Calculated properties

| compound | symmetry | system | experimental value | theory | remark | result |
|---|---|---|---|---|---|---|
| Ti3Ir2Pt | P4/mmm | -2.4% biaxial strain in the (001) plane | - | HISS+SOC | - | computed band gap E_g 0.0 eV |
| Rb2HfCl4Br2 | I4/mmm | - | - | hybrid DFT (HSE06) | doubtful: it includes the strain energy of another functional's geometry | formation energy -2.0 eV atom⁻¹ |
| MnZnSe2 | P-4m2 | - | - | rVV10+SOC | not the ground state | largest atomic spin magnetic moment 4.207 μB; maximum magnitude of the site-projected orbital moment 0.018 μB |
| trigonal LiTlS | P3m1 | - | - | N12 | - | lowest zone-center optical phonon frequency (negative if imaginary) 94.60 cm⁻¹; average high-frequency dielectric constant 6.661; zero-frequency electronic refractive index (directional average) 2.581; linear birefringence (e-ray index minus o-ray index) 0.071 |
| tetragonal Al4La | I4/mmm | - | - | hybrid DFT (HSE06) | - | computed band gap E_g 0.0 eV |
| trigonal LiBaZnF6 | P312 | - | - | DFT (PBEsol) | - | bulk elastic modulus 51 GPa |
| Pb2Ge3C | Cm | on the lattice of Sn2Ge3C | - | DFT (PBEsol) | - | lowest zone-center optical phonon frequency (negative if imaginary) 25.17 cm⁻¹ |
| cubic V6PtIn | Pm-3 | - | - | DFT (r2SCAN) | - | computed band gap E_g 0.0 eV |
| tetragonal W2MoNi | P4/mmm | - | - | DFT (PBEsol) | - | V/N 14 Å³/atom |
| tetragonal LaRhSi3 | I4mm | - | - | hybrid DFT (HSE06) | - | density of states N(E) averaged over approximately E_F ± 0.2 eV 0.277 states/eV per atom |
| rhombohedral NaYIn2I6 | R3 | - | - | DFT (r2SCAN) | - | lowest zone-center optical phonon frequency (negative if imaginary) 31.83 cm⁻¹; average high-frequency dielectric constant 4.320; zero-frequency electronic refractive index (directional average) 2.079; linear birefringence (e-ray index minus o-ray index) -0.052 |
| tetragonal SrMg2H6 | P4/mmm | P = 12 GPa | - | MACE-MPA-0 (machine-learned potential) | - | V/N 11 Å³/atom |
| Pb3Zn2S2Se3 | R3m | - | - | DFT (r2SCAN) | - | computed lowest direct band-gap energy E_dir 1.040 eV |
| orthorhombic FePtNi2 | F222 | - | - | PBEsol+DMFT | - | maximum long-time d-shell magnetic moment in the paramagnetic phase 2.619 μB; largest instantaneous d-electron local moment 2.829 μB |
| trigonal Hg3SSe2 | P3m1 | uniaxial strain ∥ [11-20]: -0.8% | - | PET-MAD-S 1.6 (machine-learned potential) | - | V/N 28 Å³/atom |
| tetragonal Zn2SnPbSb4 | I-4 | - | - | DFT-LDA | - | V/N 31 Å³/atom |
| ScAlN2 | P3m1 | - | - | DFT (PBEsol) | doubtful | electron effective mass 0.80 m0 |
| monoclinic TaSi4GeC4 | Cm | - | - | DFT-LDA | - | density of states N(E) averaged over approximately E_F ± 0.2 eV 0.281 states/eV per atom |
| Cu3Au-type CrPt3 | - | - | volume 14.52 Å³/atom (diffraction) | optB88-vdW | - | V/N 15 Å³/atom |
| orthorhombic CdHg2ZnTe4 | Amm2 | - | - | DFT (r2SCAN) | - | average distance from Hg to its 4 nearest neighbors 2.840 angstrom |
| monoclinic ScInAl2N4 | Cm | - | - | PET-OMat-S (machine-learned potential) | - | formation energy -0.9 eV atom⁻¹ |
| tetragonal Zr2MoAu | P4/mmm | - | - | DFT-LDA | - | density of states N(E) averaged over approximately E_F ± 0.2 eV 0.774 states/eV per atom; mean Fermi velocity ⟨v_F⟩ 4.011 10⁵ m/s |
| ScInS2 | P63/mmc | - | - | LDA (VWN) | - | computed lowest direct band-gap energy E_dir 1.312 eV |
| monoclinic Sr4AsSbBr2 | P2/m | - | - | DFT (PBEsol) | - | V/N 34 Å³/atom |